Li2BaF4 in P2, start: r²SCAN by G₀W₀@r²SCAN → smallest vertical quasi-particle gap at the G₀W₀ level with an r²SCAN reference 11.10 eV, Eg,dir − Eg (G0W0 on r2SCAN) 0.00 eV
LaTm3S6 in P21/m by G₀W₀@r²SCAN (remark: 4f levels left out) → smallest vertical quasi-particle gap at the G₀W₀ level with an r²SCAN reference 2.31 eV, Eg,dir − Eg (G0W0 on r2SCAN) 0.00 eV
YAgO2 in P63/mmc by G₀W₀@r²SCAN → smallest vertical quasi-particle gap at the G₀W₀ level with an r²SCAN reference 4.66 eV, Eg,dir − Eg (G0W0 on r2SCAN) 0.38 eV
Hg2GeTe4 in I-4, start: r²SCAN by G₀W₀@r²SCAN → smallest vertical quasi-particle gap at the G₀W₀ level with an r²SCAN reference 0.84 eV, Eg,dir − Eg (G0W0 on r2SCAN) 0.00 eV [experiment: band gap 0.4 eV (polycrystal, Goldsmid-Sharp estimate from the measured Seebeck maximum)]
forsterite (Mg2SiO4) in Pnma by G₀W₀@r²SCAN → smallest vertical quasi-particle gap at the G₀W₀ level with an r²SCAN reference 8.39 eV, Eg,dir − Eg (G0W0 on r2SCAN) 0.00 eV [experiment: optical gap 8.4 eV (optical absorption and reflectivity)]
TlSbTeSe in Pm, start: r²SCAN by G₀W₀@r²SCAN → smallest vertical quasi-particle gap at the G₀W₀ level with an r²SCAN reference 0.78 eV, Eg,dir − Eg (G0W0 on r2SCAN) 0.22 eV
Rb2Ba(O2)2 in Ibam, start: r²SCAN by G₀W₀@r²SCAN → smallest vertical quasi-particle gap at the G₀W₀ level with an r²SCAN reference 5.62 eV, Eg,dir − Eg (G0W0 on r2SCAN) 0.00 eV
sodium orthovanadate (Na3VO4) in Pmn21, start: r²SCAN by G₀W₀@r²SCAN → smallest vertical quasi-particle gap at the G₀W₀ level with an r²SCAN reference 7.01 eV, Eg,dir − Eg (G0W0 on r2SCAN) 0.06 eV
rhombohedral indium monoselenide by G₀W₀@r²SCAN → smallest vertical quasi-particle gap at the G₀W₀ level with an r²SCAN reference 1.57 eV, Eg,dir − Eg (G0W0 on r2SCAN) 0.00 eV [experiment: smallest direct gap 1.35 eV (rhombohedral)]
Ag3VS4 in P-43m, start: r²SCAN by G₀W₀@r²SCAN → smallest vertical quasi-particle gap at the G₀W₀ level with an r²SCAN reference 2.05 eV, Eg,dir − Eg (G0W0 on r2SCAN) 0.27 eV
ordered SnSe0.5S0.5 in Pmc21 by G₀W₀@r²SCAN → smallest vertical quasi-particle gap at the G₀W₀ level with an r²SCAN reference 1.60 eV, Eg,dir − Eg (G0W0 on r2SCAN) 0.48 eV
TlAuF4 in P4/mbm, start: r²SCAN by G₀W₀@r²SCAN → smallest vertical quasi-particle gap at the G₀W₀ level with an r²SCAN reference 4.63 eV, Eg,dir − Eg (G0W0 on r2SCAN) 0.47 eV
gamma-lithium metaborate, start: r²SCAN by G₀W₀@r²SCAN → smallest vertical quasi-particle gap at the G₀W₀ level with an r²SCAN reference 10.92 eV, Eg,dir − Eg (G0W0 on r2SCAN) 0.07 eV [experiment: LiBO2 (P21/c): optical gap 7.56 eV (vacuum-UV transmission cutoff)]
KB2F7 in Pa-3, start: r²SCAN by G₀W₀@r²SCAN → smallest vertical quasi-particle gap at the G₀W₀ level with an r²SCAN reference 14.15 eV, Eg,dir − Eg (G0W0 on r2SCAN) 0.01 eV
orthorhombic silver chromate, start: r²SCAN by G₀W₀@r²SCAN → smallest vertical quasi-particle gap at the G₀W₀ level with an r²SCAN reference 2.35 eV, Eg,dir − Eg (G0W0 on r2SCAN) 0.07 eV
BaLu2S4 in Cmcm, start: r²SCAN by G₀W₀@r²SCAN → smallest vertical quasi-particle gap at the G₀W₀ level with an r²SCAN reference 2.97 eV, Eg,dir − Eg (G0W0 on r2SCAN) 0.32 eV
tetragonal thallium indium diselenide in I4/mcm, start: r²SCAN by G₀W₀@r²SCAN → smallest vertical quasi-particle gap at the G₀W₀ level with an r²SCAN reference 1.53 eV, Eg,dir − Eg (G0W0 on r2SCAN) 0.00 eV [experiment: smallest direct gap 1.36 eV (TlSe type, single crystal, forbidden direct transition fit, optical absorption)]
LiNbN2 in P21/m, start: r²SCAN by G₀W₀@r²SCAN → smallest vertical quasi-particle gap at the G₀W₀ level with an r²SCAN reference 2.23 eV, Eg,dir − Eg (G0W0 on r2SCAN) 0.20 eV
Hg4O2BrF in Cc, start: r²SCAN by G₀W₀@r²SCAN → smallest vertical quasi-particle gap at the G₀W₀ level with an r²SCAN reference 2.92 eV, Eg,dir − Eg (G0W0 on r2SCAN) 0.08 eV
ScHTe in P-6m2, start: r²SCAN by G₀W₀@r²SCAN → smallest vertical quasi-particle gap at the G₀W₀ level with an r²SCAN reference 1.46 eV, Eg,dir − Eg (G0W0 on r2SCAN) 0.04 eV
ordered RbMg0.5Cd0.5Br3 in P4/m, start: r²SCAN by G₀W₀@r²SCAN → smallest vertical quasi-particle gap at the G₀W₀ level with an r²SCAN reference 4.76 eV, Eg,dir − Eg (G0W0 on r2SCAN) 0.26 eV
orthorhombic antiperovskite Ca3SiO in Pnma by G₀W₀@r²SCAN → smallest vertical quasi-particle gap at the G₀W₀ level with an r²SCAN reference 0.83 eV, Eg,dir − Eg (G0W0 on r2SCAN) 0.00 eV [experiment: band gap 0.87 eV (powder, diffuse reflectance)]
Ba2CaTeO6 in Fm-3m, start: r²SCAN by G₀W₀@r²SCAN → smallest vertical quasi-particle gap at the G₀W₀ level with an r²SCAN reference 5.96 eV, Eg,dir − Eg (G0W0 on r2SCAN) 0.00 eV
CsRbO in Pnma, start: r²SCAN by G₀W₀@r²SCAN → smallest vertical quasi-particle gap at the G₀W₀ level with an r²SCAN reference 1.87 eV, Eg,dir − Eg (G0W0 on r2SCAN) 0.09 eV